First-principles data

## Mg3HgO4 in Pmmm
TASK results
calculated band gap: 1.24 eV

## Mg4CoNiO6 in C2/m
LDA results
net moment: 0.42 μB per atom

## CrCuTe4 in P2/m, -1.5% (100) biaxial strain
LDA results
density of states within about 0.2 eV of the Fermi level: 0.433 states/eV per atom
spin polarisation near the Fermi level: -25.45 %
largest spin moment on one atom: 2.688 μB

## hcp elemental ruthenium
r2SCAN results
elastic constant C13: 188.4 GPa
elastic constant C33: 699.0 GPa
elastic constant C44: 200.7 GPa
Poisson's ratio (Hill average): 0.242
longitudinal speed of sound in a polycrystal: 7.094 km/s
transverse speed of sound in a polycrystal: 4.138 km/s
experimental value: C13 = 167.4 GPa (hexagonal, single crystal, 293 K, ultrasonic), C33 = 624.2 GPa (hcp, single crystal, 298 K, adiabatic), C44 = 189.2 GPa (hexagonal, single crystal, 293 K, ultrasonic), Poisson's ratio = 0.25 (hcp), longitudinal speed of sound = 6.78 km/s (single crystal, 295 K), transverse speed of sound = 3668 m/s (polycrystal, 293 K)

## ScRhGaAl4 in P4/mmm
r2SCAN results
lattice constant a: 4.185 Å
lattice constant c: 6.696 Å
density: 4.609 g/cm³
mean distance to the nearest neighbour: 2.606 Å

## ZrTeS4 in P2/m, +1.8% shear strain between [100] and [010]
r2SCAN results
calculated band gap: 1.19 eV

## rhombohedral bismuth iron oxide
mBJ results
calculated smallest direct gap: 2.426 eV

## Cs4ZnSb2 in R-3m
PBEsol results
remark: doubtful
static permittivity: 8.7

## W3Cu in Pm-3n
PBEsol results
bulk modulus: 287 GPa

## NaBaHgAs in F-43m
HSE06 results
energy of formation: -0.71 eV per atom

## LiLaS2 in R3m
PBEsol results
volume: 23.7 Å³ per atom

## Ni5SiP in P4/mmm
PBEsol results
bulk modulus: 228 GPa